Calculated properties

| Formula | Space group | System | Functional | Remark | Result | observed |
|---|---|---|---|---|---|---|
| (010)-oriented CuPS surface | Pnma, #62 | 7.1 Å film | r²SCAN | doubtful: the gap is so narrow that the bands may be crossed or inverted | theoretical minimum direct energy gap 0.089 eV | - |
| (100)-oriented AuCs2Br7 surface | I4/mmm, #139 | 4.0 Å film | GGA-PBEsol | - | theoretical minimum direct energy gap 0.636 eV | - |
| SrHOCl | P63mc, #186 | - | HSE | - | theoretical minimum direct energy gap 6.549 eV | - |
| (100)-oriented Cd5Se4Te surface | I-4, #82 | 9.7 Å film | HSE | - | theoretical minimum direct energy gap 1.839 eV | CdSe0.8Te0.2 (alloy, P63mc): band gap 1.56 eV (film, optical absorption) |
| (010)-oriented Cd3MgS3Se surface | Cm, #8 | 6.2 Å film | HSE | - | theoretical minimum direct energy gap 2.936 eV | - |
| ZrF4 | Ccce, #68 | 2D form, 1 layer | EV93 | - | theoretical minimum direct energy gap 5.817 eV | - |
| ScSbSe3 | P21/m, #11 | - | BEEF-vdW | - | theoretical minimum direct energy gap 1.101 eV | - |
| Pb5SSe2Te2 | I4mm | - | HISS | - | theoretical minimum direct energy gap 1.004 eV; hole effective mass (harmonic mean over directions) 0.211 m_0 | - |
| huanzalaite (WMgO4) | - | (001) facet, 7.4 Å film | LAK | - | theoretical minimum direct energy gap 3.412 eV | bulk WMgO4 (wolframite, monoclinic, P2/c): band gap 4.06 eV |
| (010)-oriented Sc2Se3 surface | Fddd, #70 | 10.7 Å film | HSE | - | theoretical minimum direct energy gap 1.761 eV | bulk Sc2Se3 (Fddd): band gap 2.13 eV |
| SrSiO3 | Pna21, #33 | - | HSE12s | - | theoretical minimum direct energy gap 6.323 eV | - |
| ScAsTe | - | (010) surface slab, about 8 Å thick (on the ordered crystal's own axes), with P for the outermost As | HSE | - | theoretical minimum direct energy gap 0.458 eV | - |
| (100)-oriented SrAs surface | Immm, #71 | 11.4 Å film | HISS | - | theoretical minimum direct energy gap 0.977 eV | - |
| ScIn3AlN5 | Imm2 | (100) surface, 6.9 Å film | HSE03 | - | theoretical minimum direct energy gap 1.470 eV | - |
| InAgMg2S4 | Cm, #8 | - | HSE | - | theoretical minimum direct energy gap 1.741 eV | - |
| Al2GaPSb2 | Cm, #8 | - | r2SCAN+D3(BJ)-ATM | - | theoretical minimum direct energy gap 1.196 eV | - |
| (010)-oriented CdMgS2 surface | Pmmn, #59 | 7.9 Å film | HSE | - | theoretical minimum direct energy gap 2.157 eV | - |
| GeBiTe3 | P-31m | sheet, 3 layers | r2SCAN+D3(BJ) | - | theoretical minimum direct energy gap 0.923 eV | - |
| Sc3NO3 | P21/m | (010) surface, 7.8 Å film | HSE12 | - | theoretical minimum direct energy gap 3.243 eV | - |
| (001)-oriented RhSbS surface | P213, #198 | 9.0 Å film | mTASK | - | theoretical minimum direct energy gap 0.722 eV | - |
| ScLuY2O6 | P21/c, #14 | - | r2SCAN+D3(BJ)-ATM | - | theoretical minimum direct energy gap 4.440 eV | - |
| ZnBr2 | I-42d, #122 | - | HSE12 | - | theoretical minimum direct energy gap 5.016 eV | - |
| Ga5As3Sb2 | I-4m2 | - | HISS | - | theoretical minimum direct energy gap 1.133 eV | GaAs0.6Sb0.4 (alloy, F-43m): band gap 0.95 eV (298 K, E0 transition; flash-evaporated films and bulk samples, optical measurement) |
| Hf5SSe8Te | Cm | sheet, 2 layers | HSE03 | - | theoretical minimum direct energy gap 1.536 eV | - |